Ba2SnTiO6 (Fm-3m) by HSE => calculated E_g 4.23 eV
ordered Ge1.5Si1.5N4 (P-6, no. 174), ε_biax = -2% in the (0001) plane by GGA-PBEsol => calculated E_g^dir 3.430 eV
sodium bismuth sulfide NaBiS2 (I4_1/amd, no. 141), uniaxially strained by +1.2% along [100] by DFT-LDA => calculated E_g 0.62 eV; vs measured: NaBiS2 (alloy, Fm-3m): band gap 1.4 eV (nanostructure, optical absorption)
rhenium phosphide ReP2 (P6_3/mmc, no. 194) by GGA-PBEsol => density of states within about 0.2 eV of the Fermi energy 0.450 states/eV per atom, polarization-averaged intraband plasma energy 5.711 eV, ab-plane unscreened plasma frequency 5.370 eV, ħω_p,c 6.338 eV, ⟨ρλ⟩ (orientational average) 10.86 10⁻¹⁶ Ω m², ρλ figure of merit for basal-plane transport 12.48 10⁻¹⁶ Ω m²